DFT results

MnCo4MgAl2 in Pmmm by HSE (remark: doubtful: the cell isn't fully relaxed) → volume 13.8 Å³/atom
Sn3Si6C in Imm2, no. 44, +1% biaxial strain in the (001) plane by r²SCAN → volume 22.0 Å³/atom
C2H3N (acetonitrile) in P21/c, no. 14 by rVV10 (remark: without LO-TO splitting) → ω_max(Γ) 3037 1/cm [experiment: highest zone-centre phonon = 3000 cm⁻¹ (81 K, infrared transmission)]
Sn2SSe, 2D form, +1.5% biaxial strain in its plane by GGA-PBEsol → computed direct band gap 1.046 eV
AgGaTeS in I212121, no. 24 by PET-OMat-S+D3(BJ) (machine-learned potential) → volume 25.3 Å³/atom
Sr2PtNiO6 in R-3, -1.5% biaxial strain in the (11-20) plane, other dimensions held by SevenNet-l3i5 (machine-learned potential) → E_strain 5.005 meV/atom, direction-averaged in-plane stress σ_ip (positive for tension) -4.270 GPa
Ti2CoCu in I4/mmm, no. 139 by r2SCAN+rVV10 → N(E) within ~0.2 eV of E_F 0.763 states/eV per atom, spin polarisation in the vicinity of the Fermi level -0.23 %, largest on-site spin moment 0.765 μ_B
Na3InCl6 in R-3 by r²SCAN → computed direct band gap 4.387 eV
Pb5MgSe3Te3 in P3m1, no. 156 by EV93 → m_e* 0.25 m₀
Fe3CoNi12 in P4/mmm, no. 123 by vdW-DF2 → N(E) within ~0.4 eV of E_F 1.092 states/eV per atom, spin polarisation in the vicinity of the Fermi level -63.94 %, largest on-site spin moment 2.768 μ_B
NdNi4Si in Cmmm, no. 65 by MS-PBEl → N(E) within ~0.2 eV of E_F 0.618 states/eV per atom, spin polarisation in the vicinity of the Fermi level 8.09 %, largest on-site spin moment 2.719 μ_B
CaGaSn4 in Immm, no. 71 by PET-OMat-S (machine-learned potential) → bulk modulus K 40 GPa
Tl2Bi2Se5 in P-3m1, no. 164 by LDA → N(E) within ~0.2 eV of E_F 0.335 states/eV per atom
TiNbMn4 in F-43m by r2SCAN+rVV10 (remark: doubtful) → net magnetization 0.91 μB/atom
WAs in Cmcm, no. 63 by r²SCAN → N(E) within ~0.4 eV of E_F 0.512 states/eV per atom, Hill shear modulus 89.81 GPa, modulus of elasticity (Hill average) 235.8 GPa, isotropic Poisson ratio (VRH) 0.313, longitudinal sound velocity v_l (polycrystalline) 4.934 km s⁻¹, polycrystalline transverse sound velocity 2.575 km s⁻¹
CaS2O5 in C2/c by r²SCAN → harmonic average of the effective mass of holes over crystal directions 4.829 m₀
Ti5Ga6 in Cmmm, no. 65 by mBEEF → computed band gap 0.00 eV
HfZr3Co4Fe4In4 in P-43m, no. 215 by GGA-PBEsol → Hill shear modulus 90.22 GPa, modulus of elasticity (Hill average) 231.1 GPa, elastic stiffness coefficient c11 280.0 GPa, elastic stiffness coefficient c12 123.5 GPa, elastic stiffness coefficient c44 99.23 GPa, isotropic Poisson ratio (VRH) 0.281
TiNb3Co8Al4 in Pm-3m by GGA-PBEsol → cell parameter a 5.860 Å, crystallographic density D_x 7.476 g/cc, mean distance to the closest neighbouring atom 2.531 Å
Al3Se2S in Immm by PET-MAD-S 1.6 (machine-learned potential) → softest optical mode frequency at q = 0 (negative if unstable) -43.01 1/cm
Y2Ni4InSi3 in P-4m2, no. 115 by GGA-PBEsol → N(E) within ~0.2 eV of E_F 0.579 states/eV per atom
MnTaSe3 in P21/m, no. 11, at 1 GPa by HSE → N(E) within ~0.2 eV of E_F 0.461 states/eV per atom, largest on-site spin moment 4.106 μ_B
ScIn3S6 in R32, no. 155, R32 order with 50% unlike pairs by GGA-PBEsol → relative energy E_rel (reference: R3 ordering) 2.781 meV/atom
Li4YSc3Te8 in C2/m by GGA-PBEsol → bulk modulus K 48 GPa
Zr4Mg in C2/m, no. 12 by LDA (remark: doubtful: it includes the strain energy of another functional's geometry) → heat of formation 0.08 eV per atom
CaFeGe2 in Cmcm, no. 63 by mBEEF → net magnetization 0.00 μB/atom
Fe5GaIn2 in P4/mmm, no. 123, at 10 GPa by r²SCAN → cell parameter a 6.199 Å, c 5.620 Å, crystallographic density D_x 8.898 g/cc, mean distance to the closest neighbouring atom 2.549 Å, shortest center-to-vertex distance in the Fe coordination polyhedron 2.492 Å, maximum distance from Fe to its first-shell neighbors 3.099 Å
BaSrY2O5 in P1, no. 1 by HSE → cell parameter a 12.21 Å, unit cell dimension b 4.241 Å, c 7.026 Å, crystallographic density D_x 5.349 g/cc, mean distance to the closest neighbouring atom 2.309 Å
MoSn3S8 in P3m1, no. 156 by LDA (remark: doubtful: it includes the strain energy of another functional's geometry) → heat of formation -0.51 eV per atom
TaPCl in Cm, no. 8, +1% biaxial strain in the (001) plane by r2SCAN+D3(BJ) → cell parameter a 16.51 Å, unit cell dimension b 3.356 Å, c 6.536 Å, crystallographic density D_x 7.170 g/cc, mean distance to the closest neighbouring atom 2.423 Å, shortest center-to-vertex distance in the Ta coordination polyhedron 2.419 Å
ZrSiC2 in P3m1, no. 156 by HSE06@PBE → computed band gap 1.05 eV
YGa3 in Pm-3m, no. 221, -3% biaxial strain in the (001) plane, other dimensions held by r²SCAN → computed band gap 0.00 eV